Calculated properties

Cs₂KO₄Rb [P6̄m2] / DFT (r2SCAN) / average volume per atom 23 A^3/atom
B₂BaO₈Si₂ [P3̄c1] / DFT (PBEsol) / average volume per atom 12 A^3/atom; vs expt.: B2BaO8Si2 (Pnma): volume 11.57 Å³/atom (diffraction)